Simulation summary

B2 CaCd (Pm-3m) by LDA => cell volume per atom 24.8 Å³ per atom
GdYNi10 (Pmmm) by PBE+U => lattice parameter a 3.955 Å, b 4.881 Å, unit cell dimension c 8.463 Å
HfSnS2Se2, isolated sheet, biaxially strained in plane by +3% by PBEsol (remark: doubtful) => E_vac − E_CBM 6.11 eV
D022 TiAl3 by PBEsol => DOS within ~0.2 eV of E_F 0.436 states/eV per atom, average Fermi velocity 4.600 10⁵ m/s
AlSbO4 (P3221) by rSCAN => ΔH_f -2.13 eV/atom
CaSrTi2O6 (P4/mmm), pressurized to 1.5 GPa by PBEsol => m_e* 0.52 m0
CuPdCo4Pt2 (P2/m) by PBEsol => ΔH_f 0.06 eV/atom
Cu (Fm-3m), at 9 GPa by SevenNet-l3i5 (machine-learned potential) => cell volume per atom 11.2 Å³ per atom [observed: Cu (Fm-3m) at ambient pressure: volume = 11.81 Å³/atom (diffraction)]
La4N3F3 (P2/m), -1.5% biaxial strain in the (001) plane by PBE => theoretical minimum vertical band gap 1.154 eV
KLiTa2O6 (R32), pressurized to 2 GPa by PBEsol => cell volume per atom 11.8 Å³ per atom
CuNi (P-6m2), at 7.5 GPa by PBE => cell volume per atom 10.9 Å³ per atom
ordered Si0.5Ge0.5 (Imm2) by PBE => bulk modulus K 74 GPa
Sc2AlN3 (P-3m1) by optB86b-vdW => min. optical phonon freq. at Γ (imag. as negative) 184.8 cm-1
NaCu2Br3 (Cmcm) by PBE => m_e* 0.33 m0
InAl3N4 (Cm), +3% uniaxial strain along [010] by HSE06@PBE => theoretical minimum vertical band gap 3.515 eV
wurtzite ZnS, +1% biaxial strain parallel to (0001) by PBE => lattice parameter a 3.885 Å, unit cell dimension c 6.272 Å, theoretical density 3.948 g/cm^3, average nearest-neighbor distance ⟨d_NN⟩ 2.366 Å, shortest S–X distance (X in the first shell) 2.366 Å, longest S bond length in the first coordination shell 2.371 Å [observed: unstrained ZnS (wurtzite 2H, P63mc): density = 4.09 g/cm³ (X-ray density); unstrained ZnS (wurtzite, P63mc): a = 3.82, c = 6.26 Å (300 K)]
LiBiO3 (R-3c) by MACE-MPA-0 (machine-learned potential) => bulk modulus K 105 GPa
HgCoF4 (Pbcn) by PBE+U => cell volume per atom 14.2 Å³ per atom
InGaAsSb (Pmm2), +3% biaxial strain parallel to (001) by PBEsol => min. optical phonon freq. at Γ (imag. as negative) 48.39 cm-1
GeCSi6 (R3), -3% biaxial strain parallel to (0001) by r2SCAN => lattice parameter a 8.650 Å, unit cell dimension c 5.742 Å, theoretical density 3.390 g/cm^3, average nearest-neighbor distance ⟨d_NN⟩ 2.101 Å, shortest C–X distance (X in the first shell) 1.972 Å, longest C bond length in the first coordination shell 2.075 Å
MgSn5O6 (Cm) by HSE06@PBE => theoretical minimum vertical band gap 1.848 eV
B1 LaS, pressurized to 1 GPa by PBE => DOS within ~0.2 eV of E_F 0.458 states/eV per atom, average Fermi velocity 8.735 10⁵ m/s
Sn4SeS3 (Pm) by rev-vdW-DF2 => theoretical density 5.338 g/cm^3, average nearest-neighbor distance ⟨d_NN⟩ 2.674 Å, lattice parameter a 4.380 Å, b 4.063 Å, unit cell dimension c 11.36 Å, interaxial angle β in the conventional cell 90.06 deg
HfGe (Fm-3m) by TPSS => DOS within ~0.2 eV of E_F 0.260 states/eV per atom, average Fermi velocity 4.958 10⁵ m/s